[HSE06@PBE] In2SSe2 (space group Cm, no. 8), nanosheet, N = 2 layers: calculated bandgap energy = 1.38 eV
[RPBE] CdPbSe2 (space group R-3m, no. 166): calculated bandgap energy = 0.41 eV
[PBE+D3] In3Al2GaAs3Sb3 (space group Cm): E_f = -0.17 eV per atom
[PET-OMat-S (machine-learned potential)] D019 Cd3Mg: average volume per atom = 22.0 Å³/atom; vs measured: volume = 21.22 Å³/atom (diffraction)
[LDA] GaScO3 (space group R-3, no. 148), (11-20) slab, 5.2 Å thick layer (remark: doubtful: it includes the strain energy of another functional's geometry): surface energy = 1.61 J m-2
[PBEsol] Zn4CdS5 (space group R3m, no. 160), (11-20) slab, 3.8 Å thick layer: E_vac − E_CBM = 3.42 eV
[PBE+D3(BJ)] Hf2VS4Se2 (space group Cm): a-axis length = 18.28 Å, lattice constant b = 3.514 Å, c = 5.798 Å, crystallographic density Dx = 6.188 g/cm^3, mean NN distance = 2.483 Å, interaxial angle β in the conventional cell = 90.18 deg
[vdW-DF-cx] NbLuSe4 (space group P-6m2, no. 187), substitutional Mo impurity at the Nb site, (0001)-oriented, in-plane biaxial strain of -1%, 1 of 4 sites doped (remark: doubtful): average DOS within approximately ±0.4 eV of the Fermi level = 0.731 states/eV per atom
[PET-OMAD-S (machine-learned potential)] GaInSb2 (space group P3m1, no. 156): bulk modulus B = 44 GPa
[revTPSS] bcc W, neutral vacancy, 32-atom supercell, referenced to the pure elements (remark: doubtful: it includes the strain energy of another functional's geometry): formation energy = 4.12 eV; vs measured: W (bcc, Im-3m): vacancy formation energy = 3.9 eV (quenching)
[HSE06] WSTe, nanosheet (remark: doubtful): E_vac − E_CBM = 4.42 eV
[r2SCAN] In2Pt8As (space group P4/mmm, no. 123), substitutional Ag impurity at the Pt site (site 3 of 3), 12.5% Ag-doped: average DOS within approximately ±0.4 eV of the Fermi level = 0.275 states/eV per atom
[PBE] ZrSnSe4, sheet: average DOS within approximately ±0.4 eV of the Fermi level = 0.196 states/eV per atom
[PET-MAD-S 1.6 (machine-learned potential)] Ga3InAl2N6 (space group P31m, no. 157): average volume per atom = 11.6 Å³/atom
[PBE] SiGeO4 (space group P21, no. 4), (100) slab, 4.4 Å thick layer: calculated bandgap energy = 3.99 eV
[PBEsol] tetragonal BaFe2As2 (space group I4/mmm), (100) surface, 5.9 Å film: work function = 3.20 eV; vs measured: BaFe2As2 (122-type iron arsenide, I4/mmm): work function = 1.8 eV ((001) face, photoemission spectroscopy)
[r2SCAN+SOC] WMo (space group C2/m), neutral W vacancy (next to 2 Mo and 6 W), 24-atom cell: average DOS within approximately ±0.4 eV of the Fermi level = 0.526 states/eV per atom
[r2SCAN+rVV10] SnPbSTe (space group R3m, no. 160), neutral Te antisite on the Sn site, 28-atom supercell, referenced to the pure elements (remark: doubtful: it includes the strain energy of another functional's geometry): formation energy = 1.57 eV
[r2SCAN] Co2P (space group Pnma), (001) surface, 13.1 Å film (remark: doubtful: it includes the strain energy of another functional's geometry): surface energy = 2.16 J m-2
[PBEsol] Ta4Se5S3, nanosheet: average DOS within approximately ±0.4 eV of the Fermi level = 0.581 states/eV per atom
[PET-OMat-S+D3(BJ) (machine-learned potential)] GaInTe2, neutral Te-site vacancy (next to 3 Ga) in a sheet, 36-atom supercell, referenced to the pure elements: formation energy = 2.57 eV
[PET-OMat-S (machine-learned potential)] Cr3Fe2 (space group C2/m): Hill-averaged shear modulus GH = 96.48 GPa, Young's modulus (Voigt–Reuss–Hill average) = 240.2 GPa, Poisson's ratio from the Hill-averaged bulk and shear moduli = 0.245, aggregate compressional wave velocity VP = 6.051 km s⁻¹, transverse sound velocity vt of the polycrystalline aggregate = 3.518 km s⁻¹, Debye temperature ΘD from the average sound velocity = 516.3 K
[MACE-MPA-0+D3(BJ) (machine-learned potential)] Sn5MgO6 (space group Pmm2, no. 25), nanosheet, N = 2 layers: cleavage energy = 0.64 J m-2
[rev-vdW-DF2] InI (space group Cmcm, no. 63), nanosheet, N = 2 layers: calculated minimum direct band gap = 1.774 eV
[PBEsol] Al3InSc4N8 (space group P2/m, no. 10): E_f = -1.37 eV per atom
[LDA] β-RuP4 (space group P-1), (001) surface, 11.6 Å film: E_vac − E_CBM = 5.03 eV
[PBEsol] Ti3WC4 (space group R-3m, no. 166), substitutional B impurity at the C site (next to 3 Ti and 3 W), site fraction 1/16: average DOS within approximately ±0.4 eV of the Fermi level = 0.273 states/eV per atom
[PBE] Lu2SeS (space group P4/mmm, no. 123): average DOS within approximately ±0.4 eV of the Fermi level = 0.428 states/eV per atom, alloy formation enthalpy from the Fm-3m parent compounds LuS and LuSe = 28.18 meV per atom
[PBE+D3(BJ)] tetragonal BiOCl (space group P4/nmm, no. 129), nanosheet, N = 2 layers: mean NN distance = 2.574 Å, vertical height h between the lowest and highest atoms = 12.77 Å, average spacing between neighboring layers = 7.438 Å
[PET-OMat-S (machine-learned potential)] PaN (space group Fm-3m, no. 225), neutral N-site vacancy, 32-site supercell, μ_Pa at the Pa-rich limit: formation energy = 1.08 eV
[PBE] Cu, (111) film, about 10 Å thick, with Ag for the outermost Cu: calculated bandgap energy = 0.00 eV
[PBEsol] La2O2Se (space group P-3m1), Ti substituting for La, 1 in 12 (remark: doubtful): total magnetization of the cell = 0.555 μ_B, maximum atom-resolved spin moment = 0.220 μ_B